First-principles data

Compound & Space group & System & Theory & Remark & Result & experiment \\
\hline
Mg2STe & R3m & - & DSH & - & computed band gap 3.1 eV & - \\
Ba$_2$ZrPdO$_6$ & Fm$\bar{3}$m & - & r2SCAN+D3(BJ) & doubtful & reciprocal of the direction-averaged inverse hole effective mass 2.563 m0 & - \\
cinnabar (mercury sulfide) & - & +0.75% strain applied along the [0001] axis & r2SCAN+D3(BJ) & - & cell volume per atom 24 Å3/atom & unstrained HgS (P3221): volume 23.55 Å³/atom (diffraction) \\
AuYO$_2$ & P6$_3$/mmc & - & PBEsol & - & cell volume per atom 14 Å3/atom & - \\
H$_2$HgNCl & Pmma & +1% strain applied along the [010] axis & HSE06+D3 & - & a-axis length 6.785 angstrom; b-axis length 4.429 angstrom; lattice constant c 5.045 angstrom; mass density 5.522 g cm⁻³; mean NN distance 1.489 angstrom; shortest Hg–X distance (X in the first shell) 2.085 angstrom & unstrained H2HgNCl (Pmm2): density 5.7 g/cm³ (powder, direct density measurement) \\
ZrTaNb$_2$N$_4$ & P4mm & - & rVV10 & - & average DOS within approximately ±0.2 eV of the Fermi level 0.433 states/eV per atom & - \\
epsilon-FeSi & P213 & - & PBEsol & without LO-TO splitting & highest phonon wavenumber at q = 0 (without LO–TO splitting) 477 cm^-1 & highest zone-centre phonon 466 cm⁻¹ (cubic, single crystal, 20 K, infrared reflectivity with Kramers-Kronig analysis) \\
Ba2HfTaO6 & Fm-3m & - & r2SCAN & - & mass density 8.614 g cm⁻³; mean NN distance 2.218 angstrom; a-axis length 8.257 angstrom; average distance from the Hf site to its 6 nearest neighbors 2.093 angstrom & - \\
YOI & R-3m & - & MACE-MPA-0+D3(BJ) (machine-learned potential) & - & ΔH$_f$ -3.0 eV/atom & - \\
NbWSe$_2$Te$_2$ & P3m1 & - & rVV10 & - & elastic constant C$_{33}$ 53.76 GPa; elastic constant C$_{44}$ 7.63 GPa; ν (Hill average) 0.287 & - \\
ZrSnS2Se2 & Pm & - & rVV10 & - & cell volume per atom 26 Å3/atom & - \\
stannite-type silver zinc tin sulfide & - & - & LDA & - & cell volume per atom 22 Å3/atom & - \\
TiNbMoPt & F$\bar{4}$3m & - & SevenNet-l3i5 (machine-learned potential) & - & lowest zone-center optical phonon frequency (negative if imaginary) 86.76 cm^-1 & - \\
MgTi$_2$O$_4$ & Fd$\bar{3}$m & - & GFN1-xTB (tight binding) & - & lowest zone-center optical phonon frequency (negative if imaginary) 71.76 cm^-1 & - \\
O (oxygen) & Cmcm & under 1.5 GPa pressure & rVV10 & without LO-TO splitting & highest phonon wavenumber at q = 0 (without LO–TO splitting) 1494 cm^-1 & - \\
MgHgIn$_2$F$_{10}$ & P$\bar{1}$ & - & SevenNet-0 (machine-learned potential) & - & bulk modulus B$_0$ 27 GPa & - \\